First-principles data

r²SCAN run on orthorhombic Ca3Mn2O7 in Cmc21, No. 36 finished: cell volume per atom = 11.0 Å³/atom [observed: volume 11.10 Å³/atom (298 K, diffraction)]
r²SCAN+rVV10 run on Rb2STe in Pnma, No. 62 finished: cell volume per atom = 35.7 Å³/atom
r²SCAN run on SrRhSb in Pnma finished: cell volume per atom = 23.8 Å³/atom
r²SCANh run on Ag7Al8Cd16NaS32 in I-42m, No. 121 finished: cell volume per atom = 23.3 Å³/atom
vdW-DF-cx run on Pd3Se4 in R-3m, No. 166 finished: cell volume per atom = 19.1 Å³/atom
r²SCAN+rVV10 run on CuHg2InS4 in I-4, No. 82 finished: cell volume per atom = 23.2 Å³/atom
r²SCAN run on La2N3W in Immm, No. 71 finished: cell volume per atom = 15.9 Å³/atom
r²SCAN+rVV10 run on dry ice (CO2) finished: cell volume per atom = 13.4 Å³/atom [observed: volume 14.82 Å³/atom (150 K, diffraction)]
r²SCAN run on BNaO4Ti in I-4, No. 82 finished: cell volume per atom = 12.6 Å³/atom
r²SCAN+rVV10 run on MnCr2S4 in C2/m finished: cell volume per atom = 17.1 Å³/atom [observed: MnCr2S4 (Fd-3m): volume 18.45 Å³/atom (diffraction)]
r²SCAN run on Zr5Zn4 in P63/mcm finished: cell volume per atom = 19.1 Å³/atom
r²SCAN+rVV10 run on O7Si2SrZr in P21/c, No. 14 finished: cell volume per atom = 13.2 Å³/atom [observed: volume 13.28 Å³/atom (295 K, diffraction)]
r²SCAN run on AlCo3Tc2 in Cmmm, No. 65, ISPIN = 1 finished: cell volume per atom = 12.0 Å³/atom
r²SCAN run on Ca4Ge7O28SnZr4 in P1, No. 1 finished: cell volume per atom = 13.6 Å³/atom
r²SCAN+rVV10 run on AlCuHg2S4 in I-42m, No. 121 finished: cell volume per atom = 21.6 Å³/atom
r²SCAN run on NOTi3 in R3c, No. 161 finished: cell volume per atom = 11.1 Å³/atom